{"formula": "TaNb3Ni8Cu4", "sg": "Fmm2", "case": "at 10 GPa", "xc": "r²SCAN", "longest Ni–X distance (X = first-shell neighbor) [Å]": 2.609, "volume change [%]": -4.138}
{"formula": "orthorhombic N", "sg": "Cmcm", "case": "at 1.5 GPa", "xc": "HSE06+D3", "calculated minimum direct band gap [eV]": 9.166, "reciprocal of the direction-averaged inverse hole effective mass [m_e]": 4.229, "expt.": "N2 (Pa-3): optical gap 8.5 eV (film, 6 K, VUV absorption)"}
{"formula": "orthorhombic Al2InAs3", "sg": "Cmc21", "case": "+0.75% uniaxial strain along [001]", "xc": "HSE", "volume per atom [A^3/atom]": 24.7}
{"formula": "rhombohedral GdHfN2", "sg": "R-3m", "xc": "PET-OMat-S (machine-learned potential)", "heat of formation [eV per atom]": -1.80}
{"formula": "hexagonal UCoAl", "sg": "P-62m", "case": "+2.25% biaxial strain in the (0001) plane", "xc": "PBEsol+SOC", "net spin moment [μB per atom]": 0.32}
{"formula": "triclinic ordered YAl0.25In0.75O3", "sg": "P-1", "xc": "GW (G0W0 from r2SCAN)", "calculated minimum direct band gap [eV]": 4.989}
{"formula": "tetragonal PuRh2Si2", "sg": "I4/mmm", "case": "+3% biaxial strain in the (100) plane, other dimensions held", "xc": "rVV10", "remark": "not the ground state", "calculated band gap Eg [eV]": 0.00}
{"formula": "orthorhombic AgSn2InTe4", "sg": "Imma", "case": "Imma order with 62% unlike pairs", "xc": "TM", "remark": "doubtful: it includes the strain energy of another functional's geometry", "energy relative to the ordered P2/m structure [meV atom⁻¹]": 25.76}
{"formula": "TeSe2", "sg": "P41212", "xc": "HSE06+D3(BJ)", "heat of formation [eV per atom]": 0.14}
{"formula": "hexagonal Mg2LaSmCu4", "sg": "P-6m2", "case": "+0.5% uniaxial strain along [0001]", "xc": "GGA-PBEsol", "⟨ε⊥⟩ [%]": -0.190}
{"formula": "orthorhombic ordered InP0.25As0.25Sb0.5", "sg": "Aem2", "case": "at 2 GPa", "xc": "rSCAN", "calculated band gap Eg [eV]": 0.20}
{"formula": "rhombohedral MnO", "sg": "R-3m", "case": "-3.6% biaxial strain in the (0001) plane, other dimensions held", "xc": "GGA-PBEsol", "remark": "doubtful", "mean in-plane stress σ∥ (positive = tensile) [GPa]": -17.11}